Calculated properties

At the r2SCAN+rVV10 level, orthorhombic Sn$_3$CdO$_4$ in Amm2 shows a lowest Γ-point phonon frequency excluding acoustic modes (imaginary reported as negative) of 74.43 1/cm.
According to DFT-r2SCAN, Mg2Zn2S3Te in Amm2 (at 2 GPa) has a lowest Γ-point phonon frequency excluding acoustic modes (imaginary reported as negative) of 49.93 1/cm.
At the DFT-HSE06 level, tetragonal HfRh$_4$Zn$_2$Si in P4/mmm shows an E$_f$ of -1.0 eV atom⁻¹.
At the rev-vdW-DF2 level, trigonal Nb$_2$SnS$_2$Se$_4$ in P3m1 shows an E$_f$ of -0.7 eV atom⁻¹.
According to DFT-r2SCAN, rhombohedral Rb$_2$AuI in R-3m (remark: without LO-TO splitting) has a highest optical phonon frequency at Γ of 86 1/cm.
According to DFT-r2SCAN, tetragonal tetrapalladium sulfide in P-42$_1$c (ε_[110] = -1%, uniaxial) (remark: without LO-TO splitting) has a highest optical phonon frequency at Γ of 327 1/cm.
At the optB88-vdW level, orthorhombic TiGe$_3$O$_8$ in C222 shows a calculated band gap of 2.5 eV.
According to PET-OMAD-S (machine-learned potential), monoclinic Al$_5$P$_2$As$_3$ in Cm has an E$_f$ of -0.5 eV atom⁻¹.
According to DFT-HSE06, hexagonal Ti$_3$CuN$_2$ in P6$_3$/mmc (using the Ti$_3$ZnN$_2$ cell parameters) has a density of states within about 0.4 eV of the Fermi energy of 0.442 states/eV per atom.
According to DFT-PBEsol, orthorhombic TiPd$_3$Au$_2$ in Cmmm has a density of states within about 0.2 eV of the Fermi energy of 0.478 states/eV per atom, a Voigt–Reuss–Hill shear modulus of 72.36 GPa, a polycrystalline Young's modulus (Hill) of 193.0 GPa, a Poisson's ratio (Voigt–Reuss–Hill average) of 0.334, a polycrystalline P-wave velocity of 4.589 km s⁻¹ and a polycrystalline shear wave velocity of 2.294 km s⁻¹.
According to PET-MAD-S 1.6+D3(BJ) (machine-learned potential), cinnabar (mercury sulfide) (remark: without LO-TO splitting) has a highest optical phonon frequency at Γ of 337 1/cm. As measured, it has a highest zone-centre phonon of 342 cm⁻¹ (Raman and infrared spectroscopy).
At the DFT-PBEsol level, rhombohedral MgCd$_2$Zn$_2$Te$_5$ in R3m shows a calculated band gap of 1.0 eV.